DFT results

When trigonal CaMg₂Bi₂ in P3̄m1 (uniaxial strain ∥ [0001]: -1.5%) is calculated with PBEsol (remark: without LO-TO splitting), the highest zone-center phonon is 235 cm⁻¹. When hexagonal diamond silicon (+1.5% (0001) biaxial strain) is calculated with optB86b-vdW (remark: without LO-TO splitting), the highest zone-center phonon is 494 cm⁻¹. In experiments on unstrained Si (4-layer polytype, P63/mmc), the highest zone-centre phonon is 516 cm⁻¹ (powder, Raman at room temperature). We ran PBE on a 2D slab of AlGa₅Se₆ (isotropic in-plane strain of +1.5%) (remark: without LO-TO splitting) and found that its highest zone-center phonon is 374 cm⁻¹. We ran PW91 on BiSb in R3m (+4.5% uniaxial strain along [0001]) (remark: without LO-TO splitting) and found that its highest zone-center phonon is 131 cm⁻¹. When tetragonal CoNiSi₄ in P4/mmm (uniaxial strain ∥ [001]: -2%) is calculated with PBE (remark: without LO-TO splitting), the highest zone-center phonon is 432 cm⁻¹. When cubic Cu₄NH in P4̄3m (+2.4% (001) biaxial strain) is calculated with PBEsol (remark: without LO-TO splitting), the highest zone-center phonon is 1381 cm⁻¹. We ran PET-MAD-S 1.6 (machine-learned potential) on rhombohedral Pb₂NCl in R3̄m (remark: without LO-TO splitting) and found that its highest zone-center phonon is 377 cm⁻¹. We ran GFN1-xTB (tight binding) on rutile titanium dioxide (+1.5% (001) biaxial strain) (remark: without LO-TO splitting) and found that its highest zone-center phonon is 640 cm⁻¹. Experiment gives unstrained TiO2 (rutile, P42/mnm) a highest zone-centre phonon of 826 cm⁻¹ (Raman). When 1T-TiTe2 in P-3m1 is calculated with MACE-MPA-0 (machine-learned potential) (remark: without LO-TO splitting), the highest zone-center phonon is 243 cm⁻¹. We ran SevenNet-0 (machine-learned potential) on cubic zinc telluride (biaxially strained by +2.4% in the (001) plane, cell otherwise fixed) (remark: without LO-TO splitting) and found that its highest zone-center phonon is 143 cm⁻¹. In experiments on unstrained ZnTe (zinc blende, F-43m), the highest zone-centre phonon is 177 cm⁻¹ (single crystal, 300 K, off-resonance Raman). We ran rVV10 on CdCl2-type cobalt chloride (uniaxial strain ∥ [112̄0]: -1.6%) (remark: without LO-TO splitting) and found that its highest zone-center phonon is 249 cm⁻¹. We ran PET-MAD-S 1.6 (machine-learned potential) on monoclinic ordered TiSi₀.₅Ge₀.₅ in C2/m (+2.4% (001) biaxial strain) (remark: without LO-TO splitting) and found that its highest zone-center phonon is 363 cm⁻¹. We ran LDA on half-Heusler ScNiBi (remark: without LO-TO splitting) and found that its highest zone-center phonon is 228 cm⁻¹. When vacancy-ordered double perovskite cesium tin(IV) iodide (-2% (001) biaxial strain) is calculated with PBEsol (remark: without LO-TO splitting), the highest zone-center phonon is 160 cm⁻¹. We ran EAM (force field) on L12 Pt₃Ag in Pm3̄m (remark: without LO-TO splitting) and found that its highest zone-center phonon is 188 cm⁻¹. We ran MACE-MPA-0 (machine-learned potential) on tetragonal Ru₄NiSi₁₀ in I4/m (remark: without LO-TO splitting) and found that its highest zone-center phonon is 393 cm⁻¹. When a 2D slab of ordered Mg₀.₅Cd₀.₅I₂ is calculated with PBE+D3 (remark: without LO-TO splitting), the highest zone-center phonon is 257 cm⁻¹. When trigonal Pb₃S₂Se in P3̄m1 is calculated with PBEsol (remark: without LO-TO splitting), the highest zone-center phonon is 228 cm⁻¹. When rhombohedral ZnHfP₂ in R3m (at 4 GPa) is calculated with PET-MAD-S 1.6 (machine-learned potential) (remark: without LO-TO splitting), the highest zone-center phonon is 380 cm⁻¹. When cubic ZnTaSbO₆ in F4̄3m is calculated with SevenNet-0+D3(BJ) (machine-learned potential) (remark: without LO-TO splitting), the highest zone-center phonon is 969 cm⁻¹. We ran PBEsol on B20 CoSi in P213 (remark: without LO-TO splitting) and found that its highest zone-center phonon is 440 cm⁻¹. Experimentally, it has a highest zone-centre phonon of 423.4 cm⁻¹ (B20 cubic, single crystal, 40 K, inelastic neutron scattering). When tetragonal PbCdCl₄ in P4/mmm is calculated with PET-MAD-S 1.6 (machine-learned potential) (remark: without LO-TO splitting), the highest zone-center phonon is 235 cm⁻¹. When a 2D slab of NbReS₄ (isotropic in-plane strain of +2.4%) is calculated with PBEsol (remark: without LO-TO splitting), the highest zone-center phonon is 439 cm⁻¹. We ran PBE+D3(BJ) on HfNBr in Pmmn (at 2 GPa) (remark: without LO-TO splitting) and found that its highest zone-center phonon is 692 cm⁻¹. When cubic Sr₂HfPbO₆ in Fm3̄m is calculated with MACE-MPA-0+D3(BJ) (machine-learned potential) (remark: without LO-TO splitting), the highest zone-center phonon is 794 cm⁻¹. We ran PBEsol on ScBi2FeO6 in R3 (+2.25% biaxial strain in the (0001) plane) (remark: not the ground state; without LO-TO splitting) and found that its highest zone-center phonon is 606 cm⁻¹. We ran GFN1-xTB (tight binding) on CuPt-ordered In2PAs in R3m (+3% biaxial strain in the (0001) plane, other dimensions held) (remark: without LO-TO splitting) and found that its highest zone-center phonon is 301 cm⁻¹. When hexagonal Be₂InN₂Cl in P6̄m2 is calculated with PBE (remark: without LO-TO splitting), the highest zone-center phonon is 754 cm⁻¹. We ran MACE-MPA-0 (machine-learned potential) on tetragonal Y₂RhZn in P4/mmm (remark: without LO-TO splitting) and found that its highest zone-center phonon is 149 cm⁻¹. When monoclinic Pb₂ZrSnSe₆ in Cm is calculated with MACE-MPA-0 (machine-learned potential) (remark: without LO-TO splitting), the highest zone-center phonon is 259 cm⁻¹. When alpha-gallium nitride is calculated with GFN1-xTB (tight binding) (remark: without LO-TO splitting), the highest zone-center phonon is 462 cm⁻¹. In experiments on it, the highest zone-centre phonon is 692 cm⁻¹ (300 K, inelastic x-ray scattering). When cubic K₂AuBiI₆ in Fm3̄m is calculated with PET-OMAD-S (machine-learned potential) (remark: without LO-TO splitting), the highest zone-center phonon is 135 cm⁻¹.